## InGa2N2Sb (Cm, #8)
r²SCAN results
E_form: -0.07 eV atom⁻¹

## rubidium magnesium tin selenide Rb2MgSnSe4 (I-4, #82)
r²SCAN+D3(BJ)-ATM results
harmonic average of the effective mass of holes over crystal directions: 0.833 mₑ

## LiHg2TlSe4 (I-42m)
HSE06 results
computed energy band gap: 0.84 eV

## yttrium pentaphosphide (P2_1/m, #11)
PBEsol results
lowest ω_opt(Γ) (< 0 if imaginary): 105.1 cm⁻¹

## half-Heusler TiPtGe (F-43m, #216), +1.5% axial strain along [110] at fixed cross-section
r²SCAN results
computed minimum vertical band gap: 1.901 eV

## Ca3La3AsP2S3 (Cm, #8)
HISS results
atomic volume: 26.2 Å^3/atom

## MgZn3O4 (P-4m2)
N12-SX results
computed minimum vertical band gap: 3.079 eV
observed: Mg0.25Zn0.75O (alloy, wurtzite, P63mc): band gap = 3.8 eV (film, 300 K, optical absorption)

## Ti2Pd2GeSi (R3m, #160), +1.2% biaxial strain parallel to (0001)
PBEsol results
remark: doubtful
total (electronic + ionic) dielectric constant: 26.4

## yttrium iron zinc carbide Y2FeZnC (P4/mmm, #123), +1.2% axial strain in the [110] direction
HSE12s results
DOS within ~0.2 eV of EF: 0.390 states/eV per atom
strain energy: 0.886 meV atom⁻¹
stress along the uniaxial loading direction (positive for tension): 1.343 GPa

## manganese cobalt germanide Mn3Co4Ge (I4/mmm, #139), -0.8% biaxial strain parallel to (100)
PET-OMat-S (machine-learned potential) results
remark: without LO-TO splitting
highest optical phonon frequency at Γ: 302 cm⁻¹

## magnesium silver tin selenide MgAg2SnSe4 (P-42m, #111), +3% axial strain in the [001] direction
MGGAC results
computed minimum vertical band gap: 0.939 eV

## BaMg3La2 intermetallic (P4/mmm, #123), -1.5% axial strain in the [110] direction
r²SCAN results
DOS within ~0.2 eV of EF: 0.903 states/eV per atom
strain energy: 0.972 meV atom⁻¹
stress along the uniaxial loading direction (positive for tension): -0.652 GPa

## XA-type Mn2FeAl, lattice fixed to that of Mn2FeGa
r²SCAN results
remark: doubtful; without LO-TO splitting
highest optical phonon frequency at Γ: 352 cm⁻¹

## AgBSe2 (Cc), at 2 GPa
N12-SX results
computed energy band gap: 1.69 eV

## ZnAgIn (P4/nmm)
PET-OMat-S (machine-learned potential) results
atomic volume: 19.7 Å^3/atom

## calcium zinc oxide Ca2ZnO3 (Pnma, #62)
LDA results
effective mass of electrons: 0.36 mₑ

## vanadium nickel silicide VNi2Si2 (I4/mmm, #139)
optB86b-vdW results
DOS within ~0.2 eV of EF: 0.579 states/eV per atom
degree of spin polarisation around EF: -15.06 %
highest spin magnetic moment among all atomic sites: 0.777 μ_B

## LaYPt2 intermetallic (Amm2, #38), ε_biax = +1.6% in the (001) plane, all other strains zero
HSE06 results
computed energy band gap: 0.00 eV

## Cu2Zn3 intermetallic (P-3m1, #164)
AM05 results
atomic volume: 14.0 Å^3/atom

## scandium indium bismuth oxide ScInBiO2 (I4mm, #107), -1.2% biaxial strain parallel to (001)
rMS-RPBEl results
atomic volume: 18.4 Å^3/atom

## ZrMoZn4 intermetallic (F-43m, #216)
PBEsol results
Drude ħω_p (rms average over x, y and z): 2.285 eV
direction-averaged resistivity scaling figure of merit (ρ0λ): 28.94 10⁻¹⁶ Ω m²
Voigt-Reuss-Hill Poisson ratio ν_VRH: 0.256
longitudinal wave velocity of the polycrystalline aggregate: 5.634 km s⁻¹
vt (polycrystal): 3.228 km s⁻¹
Debye temperature (elastic): 436.4 K

## NbRh2 (Fd-3m)
SG4 results
lowest ω_opt(Γ) (< 0 if imaginary): -120.9 cm⁻¹

## RbAuSeS2 (C2/c, #15)
r²SCAN results
E_form: -0.56 eV atom⁻¹

## CoSn2 (I4/mcm)
PBEsol results
electron-phonon resistivity at 300 K: 13.1 μΩ-cm